GGA-PBE predicts that a 2D form of BiSbTe3 has an electron affinity of 4.43 eV.
GGA-PBEsol predicts that monoclinic Sc3YB2N6 (Cm) (biaxially strained by -1% in the (100) plane) has a lattice constant a of 12.24 Å, a lattice constant b of 3.598 Å, a lattice constant c of 7.951 Å, a density of 3.196 g/cm³, a mean distance to the nearest neighbour of 1.682 Å and a shortest distance from B to its first shell of neighbours of 1.325 Å.
PET-MAD-S 1.6 (machine-learned potential) gives a sheet of TaTeSe (+0.8% uniaxial strain in its plane, at right angles to a shortest lattice vector) an energy relative to the unstrained cell of 0.416 meV/atom and a uniaxial stress, positive in tension of 0.460 N/m.
PBE+D3(BJ) predicts that rhombohedral BiSb3Te6 (R3m) (-3.6% strain along [1-100], no Poisson relaxation) has a mean distance to the nearest neighbour of 3.003 Å, a shortest distance from Sb to its first shell of neighbours of 2.962 Å and a longest distance from Sb to its first shell of neighbours of 3.136 Å.
GGA-PBE predicts that TiPt3Si3Ge (Pm) (+2% uniaxial strain along [010]) has a density of states within about 0.2 eV of the Fermi level of 0.543 states/eV per atom.
GGA-PBE gives orthorhombic In2GaAl4As7 (Imm2) a mean electron effective mass of 0.05 electron masses.
rSCAN gives rhombohedral GeZrO4 (R-3m) a hole mass (harmonic mean over directions) of 1.486 m_e.
r²SCAN+SOC predicts that tetragonal GaAlPSb (I-4m2) (remark: doubtful: it includes the strain energy of another functional's geometry) has a formation energy of -0.36 eV per atom.
PET-OMAD-S (machine-learned potential) predicts that GeGaSbS4 (I-4m2) has a lowest optical phonon at the zone centre (negative if imaginary) of -91.49 cm⁻¹.
GGA-PBEsol gives rhombohedral RbTe2Se6 (R-3m) (P = 1 GPa) a density of states within about 0.4 eV of the Fermi level of 0.508 states/eV per atom.
GGA-PBEsol gives trigonal GeSi3 (P3m1) (biaxially strained by +2.4% in the (0001) plane) a lattice constant a of 3.955 Å, a lattice constant c of 6.331 Å, a density of 3.038 g/cm³, a mean distance to the nearest neighbour of 2.390 Å, a shortest distance from Si to its first shell of neighbours of 2.369 Å and a longest distance from Si to its first shell of neighbours of 2.420 Å.
PBE0@PBE gives NaO (P-62m) a computed smallest direct gap of 5.000 eV.
GGA-PBE predicts that tetragonal Pb2HfTiO6 (P4/mmm) (P = 10 GPa) has a change in volume of -5.224 %.
GGA-PBE gives tetragonal LiZnSb (lithium zinc antimonide) (P4/nmm) (biaxially strained by +0.5% in the (100) plane) (remark: doubtful) a density of states within about 0.2 eV of the Fermi level of 0.076 states/eV per atom and a mean in-plane stress, positive in tension of 0.418 GPa.
GGA-PBEsol predicts that tetragonal RuCoAl2 (P4/mmm) (biaxially strained by -1.6% in the (001) plane) has a lowest optical phonon at the zone centre (negative if imaginary) of 188.9 cm⁻¹.
GGA-PBE predicts that rhombohedral Zn2HfSnO6 (R3) has an elastic constant C33 of 180.7 GPa, an elastic constant C44 of 71.39 GPa, a Poisson's ratio (Hill average) of 0.246, a longitudinal speed of sound in a polycrystal of 5.519 km/s, a transverse speed of sound in a polycrystal of 3.204 km/s and an elastic Debye temperature of 464.2 K.
WC predicts that MnFeCo6 (P4/mmm) has a net magnetic moment of 1.65 μB per atom.
PBEsol+D3(BJ) predicts that orthorhombic SrCaH4 (Pmn21) has a hole mass (harmonic mean over directions) of 2.376 m_e.
GGA-PBE gives tetragonal MoNbN2 (P4/mmm) (remark: without LO-TO splitting) a highest zone-center phonon frequency of 416 cm⁻¹.
r2SCAN meta-GGA predicts that monoclinic W3MoGeSi7 (Cm) (biaxially strained by +1.2% in the (001) plane) has a longest distance from W to its first shell of neighbours of 2.683 Å and a strain normal to the (001) plane of -0.422 %.
GGA-PBE predicts that cubic perovskite lithium metaniobate has a formation energy of -2.45 eV per atom. In experiments on LiNbO3 (R3c), the formation enthalpy is -1338 kJ/mol.
GLLB-SC gives trigonal Ca2AsCl (P3m1) (remark: doubtful) a hole mass (harmonic mean over directions) of 1.024 m_e.
r2SCAN meta-GGA gives InGaTeSe (P2/m) (-0.8% uniaxial strain along [001]) a longest distance from Se to its first shell of neighbours of 3.158 Å and a mean transverse strain of 0.216 %.
GGA-PBE predicts that NbMoS2Se2 (P-6m2) (at 6 GPa) has a density of states at the Fermi level of 0.533 states/eV per atom.
GLLB-SC predicts that GaN (gallium mononitride) (biaxially strained by +3% in the (0001) plane) has a mean electron effective mass of 0.16 electron masses. In the lab, unstrained GaN (P63mc) shows an electron mass of 0.22 m_e (300 K, experimental literature value).
WC predicts that ScZnAuC2 (P-4m2) has a density of states within about 0.2 eV of the Fermi level of 0.672 states/eV per atom.
GGA-PBE predicts that tetragonal WSiC2 (P-4m2) (remark: doubtful: it includes the strain energy of another functional's geometry) has a formation energy of 0.44 eV per atom.
HSE06@PBE predicts that a sheet of LiBr (+0.8% biaxial strain in its plane) has an ionization potential of 8.12 eV.
PBE+U gives tetragonal CoNiF4 (I4/mcm) a largest spin moment on one atom of 2.810 μB.
GGA-PBE predicts that L12 scandium trialuminide has a density of states within about 0.2 eV of the Fermi level of 0.328 states/eV per atom, a mean Fermi velocity of 7.307 10⁵ m/s, a shear modulus (Hill average) of 68.28 GPa, a Young's modulus (Hill average) of 162.3 GPa, an elastic constant C11 of 175.4 GPa and an elastic constant C12 of 42.56 GPa. In the lab, it shows a shear modulus of 68 GPa and a Young's modulus of 164.2 GPa (polycrystal, ultrasonic pulse echo).
PET-OMat-S (machine-learned potential) gives hexagonal Na2Pd3Ni3Ge4 (P6/mmm) (uniaxial strain ε = -1% along [0001]) an energy relative to the unstrained cell of 0.656 meV/atom and a uniaxial stress, positive in tension of -1.253 GPa.
rev-vdW-DF2 gives WMo3Te8 (P-6m2) (-2.4% biaxial strain in the (0001) plane) an energy relative to the unstrained cell of 14.80 meV/atom and a mean in-plane stress, positive in tension of -3.977 GPa.